Simulation summary

AlGeSe (R3̄m) by rev-vdW-DF2 → orientationally averaged effective hole mass (harmonic average) 0.154 m0, Hill-averaged shear modulus GH 18.78 GPa, Hill Young's modulus EH 47.72 GPa, elastic stiffness c11 100.3 GPa, elastic stiffness c12 27.95 GPa
Au2ZnGa2 (P-3m1) by r2SCAN+D3(BJ)-ATM+SOC → formation energy per atom -0.18 eV/atom
YCuS₂ (P3m1) by DFT-PBEsol → lowest zone-center optical phonon frequency (negative if imaginary) 95.66 1/cm
AlLa (Pm3̄m) by HISS → calculated electronic band gap 0.00 eV; vs experiment: AlLa (Cmcm): band gap 0 eV (a metal, no gap)
β-gallium(II) sulfide, +0.75% axial strain in the [0001] direction by r2SCAN+D3(BJ) → mean atomic volume 21.6 Å³/atom; vs experiment: unstrained GaS (P63/mmc): volume 21.57 Å³/atom (diffraction)
RuAl2 (Fm-3m) by vdW-DF-C09 → lowest zone-center optical phonon frequency (negative if imaginary) 263.9 1/cm
ordered Al₀.₄Ga₀.₆Sb₀.₄As₀.₆ (Cm) by DFT (r2SCAN) → avg. distance from Al to its 4 NNs 2.528 Å, avg. distance from Ga to its 4 NNs 2.548 Å
NiAuIn (Imma) by DFT (LDA) → N(E) within ~0.2 eV of EF 0.437 states/eV per atom